1. BeCN2 (R-3m, no. 166): HSE06 calculated Eg (direct) 5.08 eV
2. Na2LiRhH4 (sodium lithium rhodium hydride) (Cmcm, no. 63): HSE06 calculated Eg (direct) 1.51 eV
3. Be3SiB2 (P31, no. 144): HSE06 calculated Eg (direct) 0.79 eV
4. GeSe2 (P21/c, no. 14): r2SCAN+rVV10 calculated Eg (direct) 1.86 eV
5. Cr2SnSe5 (Pnna): r2SCAN+rVV10 calculated Eg (direct) 0.49 eV
6. ScPmSiO5 (P-1, no. 2): r2SCAN (remark: 4f levels left out) calculated Eg (direct) 5.05 eV
7. spinel Cr2MgS4: HSE06 calculated Eg (direct) 2.87 eV
8. MgAl2Se4 (magnesium aluminum selenide) (Pnma, no. 62): HSE06 calculated Eg (direct) 3.15 eV, calculated band gap in the presence of spin-orbit coupling 3.04 eV
9. Cs5InTe4 (cesium indium telluride) (P-42m, no. 111): HSE06 calculated Eg (direct) 1.87 eV
10. Ag2GeS3 (Cmc21, no. 36): HSE06 calculated Eg (direct) 1.80 eV; vs measured: smallest direct gap = 2.13 eV (powder, UV-vis diffuse reflectance)
11. MgBeTe2 (magnesium beryllium telluride) (I-42d, no. 122): r2SCANh calculated Eg (direct) 3.03 eV, calculated density 4.33 g/cc, energy relative to the most stable decomposition products 39 meV atom⁻¹
12. LiMnMoO4F (Cc): HSE06 calculated Eg (direct) 3.34 eV, calculated band gap in the presence of spin-orbit coupling 3.31 eV
13. BiGeSe4 (P21/c): r2SCAN+rVV10 calculated Eg (direct) 1.29 eV
14. ordered ZnSe0.5S0.5 (Pna21, no. 33): HSE06 calculated Eg (direct) 2.83 eV, calculated density 4.66 g/cc, energy relative to the most stable decomposition products 8 meV atom⁻¹
15. Y2NbO5 (yttrium niobium oxide) (P-1, no. 2): r2SCAN calculated Eg (direct) 1.10 eV
16. ZnCrF4 (zinc chromium fluoride) (P2/c, no. 13): r2SCAN+U calculated Eg (direct) 1.77 eV